PBEsol+D3 run on Zn6S3Se2Te [#157] finished: calculated band gap = 1.07 eV
PET-OMat-S (machine-learned potential) run on Y2IrAuC [#123] finished: lowest optical phonon at the zone centre (negative if imaginary) = 33.38 cm⁻¹
r²SCAN run on CsCu4S3 [#123] (remark: doubtful) finished: resistivity from phonons at 300 K (in the basal plane) = 71.03 μΩ cm, resistivity from phonons at 300 K (along c) = 1138 μΩ cm, electron-phonon coupling constant λ = 0.342, electrons' mean free path at 300 K = 2.957 nm
SOGGA run on HgTl2PbBr4 [C2/m], -2.25% biaxial strain in the (010) plane, other dimensions held finished: calculated smallest direct gap = 1.957 eV
GGA-PBEsol run on Ta2Mn2Ir3Rh [#69] (remark: doubtful: it relaxed to a cell whose proportions differ from the given one's by over 8%) finished: volume = 14.1 Å³ per atom
LDA run on NbRh5 [#65] (remark: doubtful: it includes the strain energy of another functional's geometry) finished: energy of formation = -0.32 eV per atom
PET-MAD-S 1.6 (machine-learned potential) run on FrNa2I2Br [#8] finished: volume = 38.6 Å³ per atom
SOGGA run on Ba2Cu2HfSeS4 [#12] finished: volume = 21.7 Å³ per atom
r²SCAN run on In3GaB2As6 [#156] finished: lattice constant a = 3.964 Å, lattice constant c = 19.82 Å, density = 5.452 g/cm³, mean distance to the nearest neighbour = 2.352 Å
vdW-DF-cx run on KLiMgO2 [C2/m] (remark: doubtful: it includes the strain energy of another functional's geometry) finished: energy of formation = -2.10 eV per atom
GGA-PBEsol run on BaCdCu2O4 [Cmmm] finished: bulk modulus = 77 GPa
G0W0+BSE run on NaLiSnF6 [#149] finished: binding energy of the lowest direct exciton = 2.685 eV, energy of the lowest bright exciton = 7.571 eV, refractive index at 589 nm with excitons = 1.429
GGA-PBEsol run on CuSi2P3 [#44] finished: shear modulus (Hill average) = 56.07 GPa, Young's modulus (Hill average) = 142.7 GPa, Poisson's ratio (Hill average) = 0.273, longitudinal speed of sound in a polycrystal = 7.347 km/s, transverse speed of sound in a polycrystal = 4.106 km/s, elastic Debye temperature = 522.2 K
r²SCAN+SOC run on YRu2Ga2C [#123] finished: energy of formation = -0.48 eV per atom
r²SCAN+SOC run on AuSnSb [#156], pressurized to 1.5 GPa finished: volume = 24.3 Å³ per atom
GGA-PBEsol run on NaMg2InSe4 [#121] finished: elastic constant C33 = 39.85 GPa, elastic constant C44 = 17.23 GPa, Poisson's ratio (Hill average) = 0.375, longitudinal speed of sound in a polycrystal = 3.774 km/s, transverse speed of sound in a polycrystal = 1.687 km/s, elastic Debye temperature = 186.5 K
GGA-PBEsol run on TiMnPt2 [#139] finished: energy of formation = -0.70 eV per atom
MGGAC run on CaMgAu2 [#123], [100], [001] shear strain component = +1.2% finished: calculated band gap = 0.00 eV
GGA-PBEsol run on InAl2N3 [#44], +1.2% equibiaxial strain in (001) finished: energy relative to the unstrained cell = 2.266 meV/atom, mean in-plane stress, positive in tension = 2.579 GPa
LDA run on scheelite-type zirconium germanate finished: volume = 10.3 Å³ per atom [measured: volume = 10.41 Å³/atom (diffraction)]
HSE12s run on Si5C3 [#160], -1% strain applied along the [0001] axis finished: calculated band gap = 0.00 eV
r²SCAN+D3(BJ) run on thionyl chloride (SOCl2) [#11] finished: density = 2.032 g/cm³, mean distance to the nearest neighbour = 1.774 Å, lattice constant a = 4.324 Å, lattice constant c = 4.385 Å, β of the conventional cell = 94.67 °, mean distance from the Cl site to its first shell of neighbours = 2.108 Å
PET-OMat-S (machine-learned potential) run on cadmium metaborate (CdB2O4) [#66] finished: volume = 9.8 Å³ per atom
MACE-MPA-0 (machine-learned potential) run on Pb4Se3Te [#65] finished: volume = 31.6 Å³ per atom
r²SCAN run on AlBP2 [R3m], +2% uniaxial strain along [0001], other dimensions held finished: lowest optical phonon at the zone centre (negative if imaginary) = 151.1 cm⁻¹
GGA-PBEsol run on AgCuAl2 [I-4m2] finished: resistivity at 300 K = 8.8 μΩ cm
r²SCAN run on LuH2S2Cl [P21/m] finished: static permittivity = 7.1
r²SCAN run on fergusonite lanthanum niobate, -1% equibiaxial strain in (010) finished: longest distance from O to its first shell of neighbours = 1.904 Å, strain normal to the (010) plane = 0.855 %
HSE run on χ-WCo3, -1% equibiaxial strain in (0001) (remark: doubtful) finished: lowest optical phonon at the zone centre (negative if imaginary) = -191.4 cm⁻¹
r²SCAN run on Co2Pd3Pt3 [Fmmm] finished: density of states within about 0.4 eV of the Fermi level = 0.982 states/eV per atom, spin polarisation near the Fermi level = -41.46 %, highest zone-centre vibration of the computed cell = 248.4 cm⁻¹, largest spin moment on one atom = 2.294 μB
GGA-PBEsol run on Ca3Cu2Zn2P4 [#164], -4.5% [0001] uniaxial strain, lateral dimensions fixed (remark: without LO-TO splitting) finished: top optical phonon = 330 cm⁻¹
BEEF-vdW run on MgTaCu2 [Fm-3m] finished: volume = 15.2 Å³ per atom